Simulation summary

- monoclinic SiGe2C2 in #8: PET-OMAD-S (machine-learned potential) heat of formation 0.71 eV/atom
- trigonal Bi2Se in #164, Fe_{Bi} (site 3 of 4), dopant: Fe, 12.5%: rSCAN N(E) within ~0.4 eV of E_F 0.497 states/eV per atom, spin polarization around the Fermi energy -13.82 %, total magnetization of the cell 2.873 Bohr magnetons, maximum spin magnetic moment on a single atom 2.865 Bohr magnetons
- chalcopyrite CuInSe2 in I-42d, (110) surface, 6.1 Å film: PBE+D3 ionization energy 5.09 eV; vs expt.: CuInSe2 (I-42d): ionisation energy = 5.65 eV (single crystal, (011) face, photoelectron spectroscopy)
- tetragonal Ta2Si in #140, Ge_{Si}, substitution level 1/8: PET-MAD-S 1.6 (machine-learned potential) ΔE_sub 0.82 eV
- trigonal In2GaP3 in #156, (11-20) facet, film thickness 10.1 Å: r2SCAN E_surf 0.71 J/m²
- orthorhombic CdZnO2 in #31, (010) facet, film thickness 18.3 Å: PBE (remark: doubtful: it includes the strain energy of another functional's geometry) E_surf 1.93 J/m²
- Mo3Ir in Pm-3n, Pt substituting for Ir, 25% Pt: PBEsol+SOC N(E) within ~0.4 eV of E_F 1.075 states/eV per atom
- monoclinic HfZrS4 in #10, ultrathin sheet, number of layers: 1: PBE0+D3(BJ) calculated lowest direct band-gap energy E_dir 2.628 eV
- monoclinic Al3In5Ga2As4Sb6 in #6: PBEsol heat of formation -0.14 eV/atom
- monoclinic MgHg2Zn3S6 in #8, neutral V_{S} (site 5 of 6), 24-site supercell, all Δμ = 0 relative to the elemental phases: PBE+D3 (remark: doubtful: it includes the strain energy of another functional's geometry) formation enthalpy 1.96 eV
- monoclinic Ge2Si7C3 in #8, In_{Ge} (4-fold site), substitution level 1/6: PBE ΔE_sub 1.32 eV
- beta-Ge3N4 in P63/m, (0001) surface, 6.2 Å film: PBE+D3 conduction band minimum below the vacuum level 5.02 eV
- GeSi2N4 in P21/m, neutral Si-on-Ge antisite, 28-atom cell, from the pure elements: PBEsol (remark: doubtful: it includes the strain energy of another functional's geometry) formation enthalpy -2.34 eV
- TiSi, (010)-cut slab, with a thickness of about 8 Å: LDA+SOC N(E) within ~0.2 eV of E_F 0.893 states/eV per atom
- trigonal Zr2SeTe3 in #156, neutral V_{Se}, 24-site supercell, all Δμ = 0 relative to the elemental phases: PET-MAD-S 1.6 (machine-learned potential) (remark: doubtful: it includes the strain energy of another functional's geometry) formation enthalpy 3.54 eV
- YSc4N5 in Immm: PBE calculated electronic band gap 0.00 eV
- cubic Al4PN3 in #215: PET-OMat-S (machine-learned potential) heat of formation -0.97 eV/atom
- diamond-cubic Ge: GFN1-xTB (tight binding) V/N 24.4 A^3/atom; vs expt.: volume = 22.63 Å³/atom (298 K, diffraction)
- tetragonal B3AlP4 in #115: PBEsol unit-cell parameter a 3.323 Å, c-axis lattice parameter 9.782 Å
- rhombohedral PtTe in #166, ultrathin sheet, 2-layer-thick film: LDA WF 4.82 eV
- tetragonal HfSiO4 in #109: r2SCAN density ρ 7.351 g/cm³, avg. NN distance r_NN 1.803 Å, unit-cell parameter a 6.396 Å, c-axis lattice parameter 5.976 Å, Hf–neighbour distance averaged over the 6 closest atoms 2.059 Å, Si–neighbour distance averaged over the 6 closest atoms 1.841 Å; vs expt.: HfSiO4 (tetragonal, I41/amd): density = 7 g/cm³ (298 K)
- rhombohedral YScGa2O6 in #146: PBEsol speed of sound (shear waves, polycrystal) 3.656 km/s, elastic Debye temperature θ_D 544.8 K
- TiW in Pm-3m, neutral Ti-on-W antisite, 32-atom cell: r2SCAN N(E) within ~0.4 eV of E_F 1.443 states/eV per atom
- tetragonal BaMg2Zn2Si3 in #115: r2SCAN N(E) within ~0.4 eV of E_F 0.139 states/eV per atom
- Ga2Se3, (010) film, about 12 Å thick: PBEsol ionization energy 5.46 eV
- L12 Ag3Au in Pm-3m, (111) surface, 7.2 Å film: PW91 (remark: doubtful) N(E) within ~0.2 eV of E_F 0.496 states/eV per atom
- tetragonal Ta2W2Mo in #107: PET-MAD-S 1.6 (machine-learned potential) bulk elastic modulus 187 GPa
- tetragonal MgCdTe2 in #122, (110) facet, film thickness 9.1 Å: LDA ionization energy 5.79 eV
- orthorhombic CdSn5O6 in #25, neutral V_{Sn} (site 3 of 3), 24-atom supercell: LDA N(E) within ~0.4 eV of E_F 0.159 states/eV per atom
- rhombohedral Ga2In3As5 in #160, (11-20) facet, film thickness 8.4 Å: r2SCAN+rVV10 calculated lowest direct band-gap energy E_dir 1.287 eV
- Na2PdF4 in P21/c: PBEsol V/N 13.9 A^3/atom
- RhPt in R-3m, (10-10) surface, 4.7 Å film: PBEsol N(E) within ~0.2 eV of E_F 1.819 states/eV per atom